{"compound": "monoclinic InGe2", "space_group": "C2/m, #12", "method": "HISS", "remark": "doubtful; without LO-TO splitting", "maximum zone-center phonon frequency (no LO-TO splitting) [cm^-1]": 127}
{"compound": "InGaAl2N4", "space_group": "P-42m", "system": "at 2.5 GPa", "method": "PBEsol", "remark": "without LO-TO splitting", "maximum zone-center phonon frequency (no LO-TO splitting) [cm^-1]": 678}
{"compound": "L21 GaMnCo2", "system": "-2% biaxial strain in the (111) plane", "method": "PBEsol", "remark": "without LO-TO splitting", "maximum zone-center phonon frequency (no LO-TO splitting) [cm^-1]": 295, "experiment": "GaMnCo2 (Fm-3m): highest zone-centre phonon = 260 cm⁻¹ (film, room-temperature infrared reflectance and transmittance)"}
{"compound": "tetragonal CuAu3Cl4", "space_group": "I-42m, #121", "method": "PET-OMat-S (machine-learned potential)", "remark": "without LO-TO splitting", "maximum zone-center phonon frequency (no LO-TO splitting) [cm^-1]": 218}
{"compound": "VGe2", "space_group": "I4/mmm", "method": "PET-OMAD-S (machine-learned potential)", "remark": "without LO-TO splitting", "maximum zone-center phonon frequency (no LO-TO splitting) [cm^-1]": 242}
{"compound": "trigonal SbGa3N3As", "space_group": "P3m1, #156", "method": "PBEsol", "remark": "without LO-TO splitting", "maximum zone-center phonon frequency (no LO-TO splitting) [cm^-1]": 655}
{"compound": "tetragonal Sn2YZn", "space_group": "P4/mmm, #123", "method": "PBEsol", "remark": "without LO-TO splitting", "maximum zone-center phonon frequency (no LO-TO splitting) [cm^-1]": 190}
{"compound": "LaYGa2In2", "space_group": "P-3m1", "method": "PBEsol", "remark": "without LO-TO splitting", "maximum zone-center phonon frequency (no LO-TO splitting) [cm^-1]": 199}
{"compound": "hexagonal In2Pt3Sr", "space_group": "P6/mmm, #191", "method": "rev-vdW-DF2", "remark": "without LO-TO splitting", "maximum zone-center phonon frequency (no LO-TO splitting) [cm^-1]": 210}
{"compound": "monoclinic PO2", "space_group": "C2, #5", "method": "r2SCAN+D3(BJ)", "remark": "without LO-TO splitting", "maximum zone-center phonon frequency (no LO-TO splitting) [cm^-1]": 929}
{"compound": "tetragonal NaHSe", "space_group": "I4mm, #107", "method": "vdW-DF2", "remark": "without LO-TO splitting", "maximum zone-center phonon frequency (no LO-TO splitting) [cm^-1]": 2257}
{"compound": "orthorhombic Ga3In2P2As3", "space_group": "Imm2, #44", "system": "+2% biaxial strain in the (001) plane, other dimensions held", "method": "r2SCAN", "remark": "without LO-TO splitting", "maximum zone-center phonon frequency (no LO-TO splitting) [cm^-1]": 332}
{"compound": "monoclinic RuTa5", "space_group": "C2/m, #12", "system": "+3% uniaxial strain along [010], other dimensions held", "method": "PBEsol", "remark": "without LO-TO splitting", "maximum zone-center phonon frequency (no LO-TO splitting) [cm^-1]": 196}
{"compound": "tetragonal Al5Cu4Ru", "space_group": "P4/mmm, #123", "method": "MACE-MPA-0 (machine-learned potential)", "remark": "without LO-TO splitting", "maximum zone-center phonon frequency (no LO-TO splitting) [cm^-1]": 347}
{"compound": "scheelite-type MoCaO4", "space_group": "I4_1/a, #88", "system": "+1% biaxial strain in the (001) plane", "method": "PBEsol", "remark": "without LO-TO splitting", "maximum zone-center phonon frequency (no LO-TO splitting) [cm^-1]": 875, "experiment": "unstrained MoCaO4 (I41/a): highest zone-centre phonon = 877 cm⁻¹ (Raman spectroscopy)"}
{"compound": "rhombohedral AlLaO3", "system": "+2.25% shear strain between [1-100] and [11-20]", "method": "PBEsol", "remark": "without LO-TO splitting", "maximum zone-center phonon frequency (no LO-TO splitting) [cm^-1]": 750}
{"compound": "Sr3InO", "space_group": "Pm-3m", "method": "SevenNet-l3i5 (machine-learned potential)", "remark": "without LO-TO splitting", "maximum zone-center phonon frequency (no LO-TO splitting) [cm^-1]": 231}
{"compound": "cubic MgMn4Nb", "space_group": "F-43m, #216", "method": "PBEsol", "remark": "without LO-TO splitting", "maximum zone-center phonon frequency (no LO-TO splitting) [cm^-1]": 365}
{"compound": "cubic AlCo7", "space_group": "Fm-3m, #225", "system": "+1.5% uniaxial strain along [001], other dimensions held", "method": "PBEsol", "remark": "without LO-TO splitting", "maximum zone-center phonon frequency (no LO-TO splitting) [cm^-1]": 378}
{"compound": "orthorhombic TiSi2C3", "space_group": "Pmm2, #25", "method": "PBEsol", "remark": "without LO-TO splitting", "maximum zone-center phonon frequency (no LO-TO splitting) [cm^-1]": 820}
{"compound": "Hf3S3Se2Te", "space_group": "R3", "method": "HSE06+D3(BJ)", "remark": "without LO-TO splitting", "maximum zone-center phonon frequency (no LO-TO splitting) [cm^-1]": 310}
{"compound": "tetragonal AlRh2Ta", "space_group": "P4/mmm, #123", "method": "r2SCAN", "remark": "without LO-TO splitting", "maximum zone-center phonon frequency (no LO-TO splitting) [cm^-1]": 340}
{"compound": "tetragonal In3Gd2La", "space_group": "P4/mmm, #123", "method": "PBEsol", "remark": "without LO-TO splitting", "maximum zone-center phonon frequency (no LO-TO splitting) [cm^-1]": 128}
{"compound": "rhombohedral Cu3K3P2", "space_group": "R-3m, #166", "method": "PBEsol", "remark": "without LO-TO splitting", "maximum zone-center phonon frequency (no LO-TO splitting) [cm^-1]": 376}